DFT results

We ran AMSET without the carriers' screening of phonons (r2SCAN's bands fitted to HSE06's, with spin-orbit coupling) on orthorhombic BeCdS2 (Pna21) and found that its hole mobility at room temperature (AMSET) is 21 cm² V⁻¹ s⁻¹, its peak thermoelectric power factor (PF) for holes calculated with AMSET at room temperature is 4.1 μW/(cm K²), its p-type Seebeck coefficient S (10¹⁹ cm⁻³, 300 K, AMSET) is 301 μV/K, its peak p-type ZT at room temperature with an assumed lattice thermal conductivity is 0.10, its μ_h (AMSET, 300 K, second-best axis) is 17 cm² V⁻¹ s⁻¹ and its inverse hole lifetime due to polar phonons in the impurity-free crystal at room temperature is 77.3 per ps.
When rhombohedral AlAsCdSe (R3m) (carriers: electrons) is calculated with a model fitted to full electron-phonon transport (PBEsol, on bands fitted to HSE06's), the maximum n-type power factor (direction-averaged, from a model fitted to full matrix elements) is 8.1 μW/(cm K²).
When zircon-type GdO4V is calculated with DFT-r2SCAN, the average sound velocity v_m is 3.23 km/s, the longitudinal sound velocity along the fastest direction is 7.56 km/s, the minimum acoustic velocity v_min over all propagation directions is 1.62 km/s, the Z_ac (polycrystalline) is 33.0 MRayl and the minimum lattice thermal conductivity at room temperature (Cahill model) is 1.00 W m⁻¹ K⁻¹.
When sulvanite-type Cu3Se4Ta is calculated with HSEsol, the calculated E_gap is 2.47 eV. When Cu3Se4Ta (P-43m) is measured, the band gap is 2.36 eV (powder, optical measurement).
When Y3GaO6 (Cmc21) is calculated with Boltzmann equation in r2SCAN, the fractional contribution of intermode tunnelling to κ_ph at room temperature from the phonon Boltzmann equation in r2SCAN is 7.71 %, the highest-to-lowest directional ratio of lattice thermal conductivity κ_l at room temperature obtained by solving the BTE with r2SCAN force constants is 1.66, the worst-direction phonon thermal conductivity k_ph at room temperature (Boltzmann transport, r2SCAN) is 4.38 W m⁻¹ K⁻¹, the r2SCAN BTE mode-averaged phonon linewidth normalized by frequency at room temperature is 1.80 % and the avg. lattice thermal conductivity (LTC) at room temperature with the r2SCAN meta-GGA is 5.75 W m⁻¹ K⁻¹.
We ran DFT-r2SCAN on tetragonal Sb2SrZn2 (I4/mmm) and found that its mass per unit volume is 5.83 g/cm^3, its E_hull (compound itself excluded from the hull) is 86 meV atom⁻¹, its cohesive energy (E_coh) is 2.49 eV per atom and its N(E_F) is 0.03 per eV per atom.
When MgBe2As2 (P-3m1) is calculated with BSE on r2SCAN, the Be K-edge XLD is 2.35 Mb and the redshift of the first beryllium K-edge peak from the conduction band onset by the Bethe-Salpeter equation is -0.9 eV.
We ran a learned potential, harmonic, on a structure that the potential relaxed and DFT didn't on Sr7SiN6 (Pbcn) and found that its minimum optical mode frequency at Γ from a machine-learning force field (MLFF, imaginary modes negative) is 52 cm-1, its ω_max(Γ) (MLIP, no LO-TO splitting) is 731 cm-1, its MLIP-predicted frequency of the softest cell-doubling mode (negative for an unstable mode) is 37 cm-1, its most negative phonon frequency (MLIP, 0 if no imaginary modes) is 0 cm-1, its maximum phonon frequency (machine-learning potential) is 741 cm-1 and its first moment of the normalised phonon DOS from a machine-learned potential is 275 cm-1.